Calculated properties

SrGeNb$_{2}$O$_{8}$ in C2/m, monoclinic ((001) biaxial strain, ε$_{∥}$ = -3%, ε$_{⊥}$ = 0) was studied in SOGGA11-X, where its calculated direct gap E$_{g}$,dir equals 8.013 eV.
In the lab, unstrained Mn2CoGa (F-43m) shows a band gap of 0 eV (metallic, no gap). Within HSE06, Mn2CoGa in F-43m (+1.2% biaxial strain in the (001) plane) is found to have a calculated bandgap energy of 0.0 eV.
Within PET-OMat-S (machine-learned potential), Pt$_{3}$Cd in P$\bar{6}$m2, hexagonal (remark: without LO-TO splitting) is found to have a highest-frequency Γ mode without LO–TO splitting of 187 cm^-1.
In experiments on CdAl2S4 (I-4), the bulk modulus is 44.6 GPa (defect chalcopyrite, second-order Birch-Murnaghan fit, high-pressure X-ray diffraction). Within GGA-PBEsol, defect chalcopyrite CdAl2S4 in I-4 is found to have a bulk modulus B of 41 GPa.
Li$_{2}$TiN$_{2}$ in P$\bar{3}$m1, trigonal (lattice parameters set to Li$_{2}$HfN$_{2}$ values) was studied in GGA-PBEsol (remark: without LO-TO splitting), where its highest-frequency Γ mode without LO–TO splitting equals 611 cm^-1.
Pd3AgCu2 in P4/mmm was studied in LDA, where its density of states within about 0.2 eV of the Fermi energy equals 0.896 states/eV per atom.
Measurements on CaCO3 (R-3c) at ambient pressure find a volume of 12.25 Å³/atom (295 K, diffraction). calcite calcium carbonate in R$\bar{3}$c, rhombohedral (at 5 GPa) was studied in r²SCAN, where its V/N equals 12 Å^3/atom.
Mg$_{2}$Au$_{3}$Sb in P$\bar{3}$m1, trigonal was studied in GGA-PBEsol, where its (ρλ)_c equals 11.55 10⁻¹⁶ Ω m².
RbKPb$_{2}$S$_{3}$ in Cm, monoclinic was studied in r²SCAN, where its formation energy per atom equals -0.9 eV per atom.
Experimentally, LaCo2Ge2 (I4/mmm) has a = 4.11, c = 10.26 Å (powder X-ray diffraction). LaCo$_{2}$Ge$_{2}$ in I4/mmm, tetragonal was studied in r²SCAN, where its lattice parameter a equals 4.024 angstrom, its unit-cell parameter c equals 10.50 angstrom, its theoretical density equals 7.853 g/cm³, its mean distance to the closest neighbouring atom equals 2.506 angstrom and its avg. distance from Ge to its 4 NNs equals 2.335 angstrom.
Within optB88-vdW, ordered PbSi$_{0.25}$Ge$_{0.75}$ in P3m1, trigonal is found to have a V/N of 33 Å^3/atom.
BeCu$_{2}$Cl$_{4}$ in I$\bar{4}$2m, tetragonal was studied in PBEsol+D3(BJ), where its hole effective mass (harmonic mean over directions) equals 2.252 mₑ.
CaMgS$_{2}$ in Cmcm, orthorhombic was studied in LDA (remark: doubtful: it includes the strain energy of another functional's geometry), where its energy relative to the R$\bar{3}$m phase equals 82.61 meV atom⁻¹.
AuGeBi in P3m1, trigonal was studied in WC, where its density of states within about 0.2 eV of the Fermi energy equals 0.478 states/eV per atom and its avg. Fermi velocity v$_{F}$ equals 11.01 10⁵ m/s.
SnAu$_{2}$InSb$_{2}$ in P$\bar{4}$m2, tetragonal was studied in GGA-PBEsol, where its unscreened plasma energy averaged over polarisation directions equals 5.462 eV, its in-plane Drude plasma frequency equals 5.418 eV, its Drude ħω_p (c-axis component) equals 5.548 eV, its bulk resistivity × MFP, directional mean equals 13.26 10⁻¹⁶ Ω m², its ab-plane ρ × λ equals 13.05 10⁻¹⁶ Ω m² and its (ρλ)_c equals 13.71 10⁻¹⁶ Ω m².
NbWSiC$_{3}$ in P3m1, trigonal ((10$\bar{1}$0) biaxial strain, ε$_{∥}$ = +1.6%, ε$_{⊥}$ = 0) was studied in GGA-PBEsol, where its wavenumber of the lowest-lying optical phonon at the Brillouin zone centre (negative if imaginary) equals 83.95 cm^-1.
Within HSE06, LuYTl$_{2}$Te$_{3}$S in Pm, monoclinic is found to have a calculated direct gap E$_{g}$,dir of 1.722 eV.
TaIrZn in Imm2 (on the lattice of TaIrAu) was studied in SevenNet-0 (machine-learned potential) (remark: doubtful: it relaxed to a cell whose proportions differ from the given one's by over 8%; without LO-TO splitting), where its highest-frequency Γ mode without LO–TO splitting equals 175 cm^-1.
K$_{3}$In$_{2}$Br$_{5}$ in I4/mmm, tetragonal ([110], [001] shear strain component = +2.25%) was studied in r²SCAN, where its calculated direct gap E$_{g}$,dir equals 2.067 eV.
In5As2Sb3 in Imm2 (-4.5% biaxial strain in the (001) plane) was studied in HSE06, where its V/N equals 31 Å^3/atom.
Within HSE06, CsRbTeF$_{6}$ in P3, trigonal is found to have a calculated bandgap energy of 6.2 eV.
Within HSE06, Ti$_{4}$WC$_{4}$ in I4/m, tetragonal (remark: without LO-TO splitting) is found to have a highest-frequency Γ mode without LO–TO splitting of 722 cm^-1.
RhGaS in Pmn21 (-2% uniaxial strain along [010]) was studied in HSE06, where its calculated direct gap E$_{g}$,dir equals 1.167 eV, its elastic strain energy equals 3.918 meV atom⁻¹ and its uniaxial stress σ (positive in tension) equals -3.838 GPa.
Within GGA-PBEsol, cobalt(II) telluride in P6$_{3}$/mmc, hexagonal is found to have a calculated bandgap energy of 0.0 eV.